C26H10N4S4 (P-1): calculated and measured properties

Volume
- lab: 12.22 Å³/atom (298 K, diffraction)
- calculated, SevenNet-0+D3(BJ) (machine-learned potential): 11.88 Å³/atom
- calculated, rVV10: 11.62 Å³/atom
- calculated, r2SCAN+rVV10: 11.52 Å³/atom
- calculated, r2SCAN+D3(BJ): 11.63 Å³/atom